Computed values

At the DFT (r2SCAN) level, Li<sub>2</sub>LaTe<sub>2</sub> (P-3m1) shows a magnetization M of 0.0 μ_B/atom.
At the r²SCAN+rVV10 level, Tl2CdSnSe4 (I-42m) shows a frequency of the lowest Γ-point optical mode of 25 cm^-1 and a maximum vibrational wavenumber of 249 cm^-1.
According to hybrid DFT (HSE06), Cs<sub>2</sub>SeF<sub>6</sub> (Fm-3m) has a computed band gap of 5.7 eV.
At the r²SCAN+rVV10 level, Li<sub>2</sub>PbBi (Fm-3m) shows a formation enthalpy of -0.4 eV per atom.
At the r²SCAN+D4 level, LiGe2BrCl2 (P-3m1) (remark: or more) shows an electron effective mass in the heaviest direction of 50 m0 and a highest hole effective mass in any crystal direction of 50 m0.
At the r²SCAN+rVV10 level, NaLi<sub>3</sub>Zn<sub>2</sub>Cl<sub>8</sub> (P1) shows a hydrostatic piezoelectric coefficient d<sub>h</sub> of 1.4 pC/N, a largest shear piezoelectric strain constant of 54.7 pC/N and a max. thickness-shear k² of 23.8 %.
At the DFT (r2SCAN) level, ThAgHg (P63/mmc) (remark: the magnetic order is undecided) shows a magnetization M of 0.0 μ_B/atom.
At the hybrid DFT (HSE06) level, NaAlGeO<sub>4</sub> (P6<sub>3</sub>) shows a computed smallest valence-to-conduction band separation at the same k-point of 5.72 eV.
According to DFT-PBE, LaMg<sub>3</sub>NiIn (Cmcm) has a formation enthalpy of -0.2 eV per atom.
At the r²SCAN+rVV10 level, BaMg<sub>2</sub>In<sub>2</sub> (I4/mmm) shows a magnetization M of 0.0 μ_B/atom.
According to DFT (r2SCAN), LiMgF<sub>3</sub> (P-1) has a magnetization M of 0.0 μ_B/atom.
According to r²SCAN+rVV10, NaLiF<sub>2</sub> (P3m1) has a magnetization M of 0.0 μ_B/atom.
At the DFT (r2SCAN) level, ThCoH6 (R-3m) shows a maximum phonon frequency ω<sub>max</sub> at the Gamma point (no NAC) of 1643 cm^-1, a lowest optical phonon frequency of 151 cm^-1 and a frequency of H vibrating in phase with its periodic images of 1133 cm^-1.
According to a calculation of effective masses (r²SCAN on HSE06+D3's structure, without spin-orbit coupling), SbSBr (C2/m) has a m<sub>h</sub>* along the lightest direction of 0.76 m0, a highest hole effective mass in any crystal direction of 3.30 m0, a splitting between the top two valence bands at the VBM of 0.33 eV, a smallest splitting between the lowest and next conduction bands near the conduction band minimum of 1.00 eV and a minimum energy spacing between the highest and second-highest valence bands near the band edge of 0.04 eV.
As measured, Sb2Te3 (R-3m) has a volume of 31.24 Å³/atom (diffraction). At the rev-vdW-DF2 level, Sb2Te3 (R3m) shows a V/N of 33 Å3/atom.
According to DFT (r2SCAN), ZrNb (Pm-3m) has a largest atomic magnetic moment of 0.95 μB, a net magnetization of 0.00 T, an absolute DOS spin polarization at E<sub>F</sub> of 0.0 % and an E(lowest non-FM order) − E(FM) of -20 meV per magnetic atom.
According to DFT (r2SCAN), Hf2PoO6 (P-31m) (remark: without LO-TO splitting) has a highest phonon wavenumber at q = 0 (without LO–TO splitting) of 684 cm^-1.
At the DFT (r2SCAN) level, Cs<sub>2</sub>Nb<sub>3</sub>Sn<sub>5</sub>Br (P-6m2) (remark: the magnetic order is undecided) shows a magnetization M of 0.1 μ_B/atom.
At the DFT (r2SCAN) level, Th<sub>2</sub>(CN<sub>2</sub>)N<sub>2</sub> (Immm) shows a magnetization M of 0.0 μ_B/atom.
At the DFT (r2SCAN) level, Sc<sub>3</sub>CS<sub>2</sub> (P-3m1) shows a ρ<sub>calc</sub> of 3.63 g/cc, a formation energy with respect to competing phases of 38 meV/atom and a density of states at the Fermi energy of 0.28 per eV per atom.
At the r²SCAN+rVV10 level, CsW<sub>4</sub>S<sub>8</sub> (P-6m2) shows a transport spin polarization (negative if minority spins dominate) of 0.0 %, a r.m.s. velocity on the Fermi surface of 3.43 10⁵ m/s, a ħω_p (minimum over directions) of 0.46 eV, a ρλ figure of merit of 52.3 10⁻¹⁶ Ω m², a ρλ along the best axis of 35.7 10⁻¹⁶ Ω m² and a ρλ along the worst axis of 750.8 10⁻¹⁶ Ω m².
At the DFT (r2SCAN) level, Sr<sub>2</sub>LaSbO<sub>6</sub> (P2<sub>1</sub>/c) shows a relative coherence contribution to the lattice thermal conductivity at room temperature (BTE, r2SCAN) of 18 %, a ratio of the largest to the smallest principal lattice thermal conductivity at room temperature calculated with r2SCAN of 1.2, a κ<sub>lat</sub> along the lowest-conductivity axis (T = 300 K, r²SCAN) of 2.10 W/m-K, a r2SCAN average phonon linewidth-to-frequency ratio at room temperature of 3.3 %, a maximum directional lattice thermal conductivity at room temperature from the Boltzmann transport equation with r2SCAN of 2.49 W/m-K and a phonon mean free path at 50% cumulative lattice thermal conductivity at room temperature (BTE, r2SCAN) of 21.2 nm.
According to DFT (r2SCAN), Y<sub>4</sub>Se<sub>5</sub> (I4/m) has a computed band gap of 0.0 eV.
At the DFT (r2SCAN) level, Rh<sub>2</sub>ZnIn (Fm-3m) shows a magnetization M of 0.0 μ_B/atom.